formula; symmetry; system; theory; remark; result; experiment
Li2MnBr2Cl2; Cmmm; 1 + 1 superlattice; EV93; -; "largest on-site spin moment 4.471 Bohr magnetons; magnetocrystalline anisotropy per atom (positive favours an easy axis over an easy plane) -0.056 meV/atom; volumetric magnetocrystalline anisotropy K_mc (positive for easy axis, negative for easy plane) -0.423 MJ/m³; atomic orbital magnetic moment (most magnetic element) 0.001 Bohr magnetons"; -
tetragonal AgRbC₂; P4₂/mmc; -; DFT-r2SCAN; doubtful; hole effective mass m_h* harmonically averaged over directions 2.519 m0; -
TaTi; Pm-3m; 1 + 1 superlattice; N12-SX; -; atomic volume 17.7 Å³/atom; -
rhombohedral PbLiNaGeBr₆; R3; -; PBEsol+D3(BJ); doubtful: it includes the strain energy of another functional's geometry; E_f -1.24 eV/atom; -
PdNi3; P63/mmc; -; TASK; -; net magnetization 0.66 μ_B/atom; Ni0.75Pd0.25 (alloy, Fm-3m): saturation moment per atom 0.59 μB
Bi₂Pb₂S₅; -; sheet, parallel-stacked bilayer with S directly above non-interfacial S; TASK; -; CBM depth below vacuum 4.62 eV; -
rhombohedral ZrScP₂; R3̄m; -; PET-OMat-S (machine-learned potential); -; "VRH shear modulus G 67.34 GPa; Hill-averaged Young's modulus 168.9 GPa; C11 200.8 GPa; C12 59.36 GPa; C13 83.49 GPa; C33 175.2 GPa"; -
InSnBi; P3m1; -; PET-OMAD-S (machine-learned potential); -; "C11 67.10 GPa; C12 49.98 GPa; C13 37.87 GPa; C33 69.31 GPa; C44 0.84 GPa"; -
monoclinic BiRu₂Sb; P2₁/c; 2/2 SL; SevenNet-0 (machine-learned potential); -; E_f 0.02 eV/atom; -
chalcopyrite CuGaTe2; I-42d; -; DFT-PBEsol; -; hole effective mass m_h* harmonically averaged over directions 0.117 m0; CuGaTe2 (I-42d): hole mass 0.65 m_e (powder, doped, 300 K, density-of-states mass from measured Seebeck and Hall data)
cubic Mn; Im3̄m; -; PBEsol+DMFT; -; "highest long-lived on-site d-electron moment in the paramagnetic (PM) phase 1.010 Bohr magnetons; maximum short-time (τ = 0) d-shell moment 2.207 Bohr magnetons; quasiparticle mass renormalisation 2.225"; -
monoclinic TaHfTeSSe₂; Pm; 1/1 SL; DFT (LDA); doubtful: it includes the strain energy of another functional's geometry; E_f -0.99 eV/atom; -
rhombohedral W₃Mo₃Ge₂; R3̄; 2/2 SL; DFT-r2SCAN; -; "density 13.45 g cm⁻³; mean nearest-neighbour (NN) spacing 2.541 Å; a-axis lattice constant 7.004 Å; c-axis lattice parameter 17.17 Å; average distance from Mo to its 14 nearest neighbors 2.880 Å; average distance from W to its 14 nearest neighbors 2.878 Å"; -
monoclinic BiSbNb₂O₈; Cm; 1/1 SL; DFT-PBEsol; -; electron band mass 1.04 m0; -
Ir4SiGe; Pmc21; 1 + 1 superlattice; MS1; doubtful: it includes the strain energy of another functional's geometry; E_f -0.23 eV/atom; -
rhombohedral Sc₄As₂BiSb; R3̄m; 1/1 SL; DFT-HSE06; doubtful: it includes the strain energy of another functional's geometry; E_f -1.28 eV/atom; -